| compound | space group | case | theory | remark | result | experiment |
|---|---|---|---|---|---|---|
| PdPtSi | No. 38 | +1.5% uniaxial strain along [100] | r²SCAN | - | a-axis lattice constant 3.613 angstrom; lattice constant b 11.15 angstrom; unit cell dimension c 6.423 angstrom; calculated density 12.69 g/cm^3; avg. NN distance rNN 2.435 angstrom; shortest bond length from Pt to its first coordination sphere 2.383 angstrom | - |
| ZnCd2Mg3Te6 | No. 156 | - | GGA-PBEsol | - | θD^el 173.2 K | - |
| In4HgP4Te | No. 160 | - | r²SCAN | - | a-axis lattice constant 4.234 angstrom; unit cell dimension c 52.94 angstrom; calculated density 5.524 g/cm^3; avg. NN distance rNN 2.573 angstrom | - |
| Sn6CuAu3Ni2 | No. 162 | +0.5% biaxial strain in the (0001) plane | GGA-PBEsol | doubtful: the average over energy may be far from the value at the Fermi level itself, and can even change the other way | electronic density of states near the Fermi level (within about 0.4 eV) 0.406 states/eV per atom | - |
| La2WO6 | Pmn21 | -1.5% biaxial strain in the (001) plane | optB88-vdW | - | reciprocal of the direction-averaged inverse hole effective mass 2.825 m₀; E_strain 4.403 meV atom⁻¹; average in-plane stress (tensile positive) -3.111 GPa | - |
| fcc Sb | Fm-3m | - | GGA-PBEsol | - | volume 26.2 Å³/atom | volume 24.49 Å³/atom (diffraction) |
| Co7Na4O16 | No. 4 | - | GGA-PBEsol | - | softest optical mode frequency at q = 0 (negative if unstable) 88.84 cm⁻¹ | - |
| ZnSr3O4 | No. 38 | - | evGW0@r2SCAN | - | energy at which optical absorption first reaches 10 per micrometre 4.548 eV; 589 nm reflectivity 8.205 %; real refractive index (589 nm) 1.803; extinction coefficient at 589 nm 0.000; real refractive index (193 nm) 2.047; extinction coefficient at 193 nm 0.317 | - |
| Si3GeC2 | No. 36 | +0.5% uniaxial strain along [100] | GLLB-SC | - | effective mass of electrons 0.32 m₀ | - |
| C34H44 | No. 2 | at 1.5 GPa | vdW-DF2 | - | reciprocal of the direction-averaged inverse hole effective mass 5.704 m₀ | - |
| In2Ni5 | No. 66 | -3% biaxial strain in the (001) plane | r2SCAN+rVV10 | - | volume 12.8 Å³/atom | - |
| CoIr2Ru2 | No. 160 | - | MACE-MPA-0 (machine-learned potential) | - | volume 13.7 Å³/atom | - |
| C4H10F4GeS2 | P21/c | - | HISS | - | theoretical E_gap 6.51 eV | - |
| SnAlFe | No. 107 | +2.25% biaxial strain in the (001) plane | vdW-DF-cx | - | net spin moment 0.33 μ_B/atom | - |
| AlAgNiTi | No. 216 | - | HSE12s | - | theoretical E_gap 0.00 eV | - |
| TaHf3S5Te3 | No. 156 | - | LDA | doubtful: it includes the strain energy of another functional's geometry | formation enthalpy -1.21 eV atom⁻¹ | - |
| BiScNa2Se2S2 | No. 10 | +0.5% biaxial strain in the (001) plane | v2-sregTM | - | reciprocal of the direction-averaged inverse hole effective mass 0.439 m₀; median photon energy of the optical transitions 4.370 eV | - |
| U2NBiTe2 | P-4m2 | - | GGA-PBEsol | - | a-axis lattice constant 3.984 angstrom; unit cell dimension c 8.982 angstrom; calculated density 11.12 g/cm^3; avg. NN distance rNN 2.953 angstrom | - |
| In2AgNi2Pd | No. 65 | - | PET-OMat-S (machine-learned potential) | - | volume 18.4 Å³/atom | - |
| AlNbTiC | No. 186 | - | r²SCAN | - | electronic density of states near the Fermi level (within about 0.4 eV) 0.336 states/eV per atom; energy measured from that of the P-3m1 ordering with an unlike-pair fraction of 0% -19.91 meV atom⁻¹ | - |
| Mo6MnFeAl4C4 | Cm | +0.8% uniaxial strain along [010] | r²SCAN | - | electronic density of states near the Fermi level (within about 0.4 eV) 0.456 states/eV per atom; spin polarisation near the Fermi level -17.20 %; max. atomic spin moment ms 2.246 μ_B | - |
| Co5Mo | No. 65 | - | GGA-PBEsol | - | electronic density of states near the Fermi level (within about 0.2 eV) 1.323 states/eV per atom; spin polarisation near the Fermi level -23.03 %; max. atomic spin moment ms 1.065 μ_B | - |
| Sn2Li2La3 | No. 71 | on the lattice of La3Zn2Sn2 | r²SCAN | - | electronic density of states near the Fermi level (within about 0.2 eV) 0.918 states/eV per atom | - |
| Zr2HfSe3Te3 | No. 156 | - | HSE06 | - | theoretical E_gap 0.00 eV | - |
| VSnS4 | No. 164 | - | rVV10 | - | formation enthalpy -0.65 eV atom⁻¹ | - |
| ZnNi3O7 | No. 148 | +1% biaxial strain in the (0001) plane | r²SCAN | - | theoretical minimum direct band gap 1.211 eV | - |
| CBrN | No. 44 | - | HSE06+D3 | doubtful: two programs disagree under rVV10 | a-axis lattice constant 4.122 angstrom | - |
| Fr3HI2 | No. 164 | - | r2SCAN+SOC | - | formation enthalpy -1.25 eV atom⁻¹ | - |
| Ge2SnSSe5 | Cm | on the lattice of Hf2SnSSe5 | r2SCAN+D3(BJ) | - | theoretical minimum direct band gap 0.744 eV | - |
| ZrScNO2 | No. 24 | - | MACE-MPA-0 (machine-learned potential) | - | formation enthalpy -2.74 eV atom⁻¹ | - |
| Zr2Sr2N5 | No. 123 | - | LDA | - | formation enthalpy -1.10 eV atom⁻¹ | - |
| CdAgCsS2 | No. 119 | - | HSE06 | - | theoretical E_gap 2.05 eV | CdAgCsS2 (alloy, I4/mmm): band gap 2.42 eV (diffuse reflectance) |